First-principles data

r2SCAN+D3(BJ)-ATM predicts that cubic Ca3PBr3 [Pm-3m] has a static dielectric constant ε0 of 9.9. DFT-r2SCAN predicts that tetragonal Ac2SeSBr2 [P-4m2] (+0.5% biaxial strain in the (001) plane) has a static dielectric constant ε0 of 13.1. DFT-PBEsol predicts that ilmenite-type magnesium metasilicate has a static dielectric constant ε0 of 9.7. Experimentally, MgSiO3 (phase not stated) has a static permittivity of 6 (ceramic, at 1 MHz). DFT-r2SCAN predicts that Cs2HOCl [P21/m] has a static dielectric constant ε0 of 7.1. DFT-PBEsol gives trigonal B3PAsSb [P3m1] a static dielectric constant ε0 of 10.7. DFT-r2SCAN predicts that monoclinic indium tantalate (InTaO4) [C2/m] (+1.5% uniaxial strain along [010]) has a static dielectric constant ε0 of 16.7. DFT-PBEsol predicts that tetragonal MgLi2SiTe4 [I-42m] (-1% uniaxial strain along [100]) has a static dielectric constant ε0 of 8.6. r2SCAN+D3(BJ)-ATM predicts that RbLiMoO4 [I-4] has a static dielectric constant ε0 of 5.2. DFT-PBEsol gives cubic K2NaIrH6 [Fm-3m] a static dielectric constant ε0 of 8.8. DFT-PBEsol gives monoclinic Ca6SeS5 [C2/m] a static dielectric constant ε0 of 11.8. DFT-PBEsol gives Cs3AsO4 [P63] (on the lattice of Tl3AsO4) a static dielectric constant ε0 of 6.6. DFT-PBEsol gives trigonal BaSnSeO6 [P312] a static dielectric constant ε0 of 11.2. DFT-PBEsol predicts that monoclinic LiTlSSe [Cc] (remark: doubtful) has a static dielectric constant ε0 of 12.5. DFT-PBEsol gives Zn2SeSF2 [P1] a static dielectric constant ε0 of 6.0. DFT-PBEsol predicts that 10H-zinc sulphide [P63mc] (-2.4% biaxial strain in the (0001) plane, other dimensions held) has a static dielectric constant ε0 of 8.5. When unstrained ZnS (cubic, F-43m) is measured, the static permittivity is 8 (298 K). DFT-PBEsol gives tetragonal RbLiWO4 [I-4] a static dielectric constant ε0 of 5.7. DFT-PBEsol gives Mg2HfTiO6 [R3] (+0.75% uniaxial strain along [0001]) a static dielectric constant ε0 of 22.0. DFT-r2SCAN gives BaAg2TiF8 [P2/m] (at 2 GPa) a static dielectric constant ε0 of 9.4. DFT-PBEsol predicts that tetragonal ZnInGaS4 [I-4] has a static dielectric constant ε0 of 9.8. DFT (LDA) gives tetragonal Bi3O4Cl [P4/mmm] (on the lattice of Bi3O4Br) a static dielectric constant ε0 of 40.9. DFT-r2SCAN predicts that tetragonal AgPbSeF [P4/nmm] (-0.5% biaxial strain in the (001) plane) has a static dielectric constant ε0 of 99.0. DFT-PBEsol predicts that chalcopyrite silver thiogallate (remark: doubtful) has a static dielectric constant ε0 of 10.2. When it is measured, the static permittivity is 8.41 (average over crystal directions). DFT-PBEsol predicts that CsHS [P21/m] has a static dielectric constant ε0 of 10.7. DFT-PBEsol predicts that tetragonal MgHgS2 [P-4m2] (remark: doubtful) has a static dielectric constant ε0 of 12.1.